Calculated properties

At the DFT-r2SCAN level, InPSTe3 [P1] shows a volume of 33 Å³ per atom. According to PET-MAD-S 1.6 (machine-learned potential), KTe [Pbam] (-0.8% biaxial strain in the (001) plane) has a volume of 35 Å³ per atom. Measurements on unstrained KTe (P63/mmc) find a volume of 42.70 Å³/atom (diffraction). At the DFT-PBEsol level, orthorhombic Pt5Cu [Cmmm] shows a volume of 14 Å³ per atom. At the DFT-r2SCAN level, SrPbTeO6 [P312] shows a volume of 15 Å³ per atom. At the DFT-PBEsol level, hexagonal CsNdS2 [P6_3/mmc] (-3% isotropic strain within the (0001) plane) shows a volume of 28 Å³ per atom. At the DFT (LDA) level, TiTeSe2S2 [P-1] (+3.6% biaxial strain in the (100) plane) shows a volume of 23 Å³ per atom. At the DFT-r2SCAN level, tetragonal La10CuAu [I4/mmm] shows a volume of 33 Å³ per atom. At the DFT-PBEsol level, orthorhombic Pt2AgGa [Fmmm] shows a volume of 15 Å³ per atom. At the DFT-PBEsol level, tetragonal ordered In0.75Ga0.25N [P-4m2] shows a volume of 14 Å³ per atom. At the Stillinger-Weber (force field) level, rhombohedral ordered HgS0.5Se0.5 [R3m] shows a volume of 27 Å³ per atom. At the GFN1-xTB (tight binding) level, trigonal ordered In0.25Al0.75As0.75P0.25 [P3m1] shows a volume of 23 Å³ per atom. According to MACE-MPA-0 (machine-learned potential), monoclinic MgBi2S6 [C2/m] has a volume of 25 Å³ per atom.